Calculated properties

With GGA-PBE, we obtain for CaPd2Ge2 (I4/mmm) a cell volume per atom of 19.3 Å³/atom.
Calculations on ScInAl2O6 (Cm) with r²SCAN (remark: doubtful: it includes the strain energy of another functional's geometry) yield a ΔEf of -3.09 eV/atom.
Calculations on tetragonal rutile VO2 (ε_biax = -1.2% in the (001) plane) with rev-vdW-DF2 yield a net magnetic moment μ of 0.33 μB/atom.
With GFN1-xTB (tight binding), we obtain for ScB3N4 (Imm2) a calculated lowest direct band-gap energy E_dir of 0.574 eV.
When BaSrTi2O6 (alloy, Pm-3m) is measured, the band gap is 3.46 eV (film, optical absorption edge). With GGA-PBEsol, we obtain for BaSrTi2O6 (I4mm) (-1% uniaxial strain along [100]) a calculated energy gap of 1.80 eV.
Calculations on In2Ga4P5As (Cm) (-1.2% uniaxial strain along [100]) with PET-OMAD-S+D3(BJ) (machine-learned potential) yield a cell volume per atom of 21.5 Å³/atom.
Calculations on Li3FeN2 (Ibam) (P = 12 GPa) with GGA-PBEsol yield a longest center-to-vertex distance in the N coordination polyhedron of 2.037 Å and a change in cell volume of -8.526 %.
With GFN1-xTB (tight binding), we obtain for Ge5Si7 (P3m1) a cell volume per atom of 22.9 Å³/atom.
With PET-MAD-S 1.6 (machine-learned potential), we obtain for WMo3N4 (Fmm2) a compression modulus of 291 GPa.
With GGA-PBE, we obtain for CdZn4S5 (I-4m2) a directionally averaged hole effective mass (harmonic mean) of 0.360 m0, an isotropic shear modulus μ (Hill approximation) of 28.43 GPa, an isotropic Young's modulus in the Voigt–Reuss–Hill (VRH) scheme of 74.56 GPa, an elastic constant C11 of 111.4 GPa and an elastic constant C12 of 30.34 GPa.
With r²SCAN, we obtain for TiNb3Li4 (Im-3m) (remark: without LO-TO splitting) a highest Γ-point phonon frequency of 478 cm^-1.
With PET-OMat-S (machine-learned potential), we obtain for Ru2Co2Cu3Al7 (P4mm) a ΔEf of -0.45 eV/atom.
Calculations on m-ZrO2 with GGA-PBE (remark: doubtful) yield a directionally averaged hole effective mass (harmonic mean) of 2.529 m0.
Calculations on Ta2O5 (Pmm2) (biaxially strained by -3% in the (001) plane, cell otherwise fixed) with r²SCAN yield a mean distance to the closest neighbouring atom of 1.904 Å, a minimum distance from O to its nearest neighbors of 1.883 Å and a longest center-to-vertex distance in the O coordination polyhedron of 2.170 Å.
When HfN (fcc, Fm-3m) is measured, the density is 13.84 g/cm³ (theoretical density). With GGA-PBE, we obtain for HfN (P6_3/mmc) an a-axis lattice constant of 3.150 Å, a unit cell dimension c of 5.439 Å, a mass density of 13.68 g/cm³, a mean distance to the closest neighbouring atom of 2.271 Å, a minimum distance from Hf to its nearest neighbors of 2.271 Å and a longest center-to-vertex distance in the Hf coordination polyhedron of 2.271 Å.
Calculations on VGeSi (I4mm) with GGA-PBEsol yield a calculated energy gap of 0.00 eV.